Calculated properties

Calculations on Pt3ZnSi5 (space group C2/c) with r2SCAN yield a cell volume per atom of 15.9 Å3/atom. With r2SCAN, we obtain for FeIrMgNb (space group No. 216) a cell volume per atom of 15.1 Å3/atom. Calculations on Ag₂F₈NaSn (space group No. 10) with r2SCAN+rVV10 yield a cell volume per atom of 14.6 Å3/atom. Calculations on Fe₂P₃S (space group No. 6) with r2SCAN yield a cell volume per atom of 13.0 Å3/atom. Calculations on HI₁₁Nb₆ (space group No. 56) with r2SCAN+rVV10 yield a cell volume per atom of 33.2 Å3/atom. Measurements on HI11Nb6 (Pna21) find a volume of 32.83 Å³/atom (diffraction). With r2SCAN+U+rVV10, we obtain for AuCl₆TlV (space group No. 1) a cell volume per atom of 26.4 Å3/atom. Calculations on Li2US4 (space group Imma) with r2SCAN yield a cell volume per atom of 21.6 Å3/atom. With r2SCAN, we obtain for In₄Ni₂Y₅ (space group No. 55) a cell volume per atom of 23.4 Å3/atom.